formula	symmetry	case	method	volume [Å^3/atom]	lab value
HfZrCu	I4mm	-	r2SCAN	18.9	-
HfSi3C2Ge2	Pm, no. 6	-	GFN1-xTB (tight binding)	16.8	-
VTa2CN2	P3m1, no. 156	-	LDA	9.9	-
orthorhombic NiGe	Pnma	+1% biaxial strain in the (001) plane	vdW-DF-C09	13.5	unstrained NiGe (Pnma): volume = 13.40 Å³/atom (diffraction)
Pt	-	-	LDA	14.7	volume = 15.08 Å³/atom (diffraction)
InAlO3	C2/m, no. 12	-	SevenNet-0 (machine-learned potential)	11.3	-
Sn3Ge4Si5	P3m1, no. 156	(0001) biaxial strain, ε = -1%	GFN1-xTB (tight binding)	25.0	-
TaVO4	P-42_1m, no. 113	FM state	PBEsol	10.8	-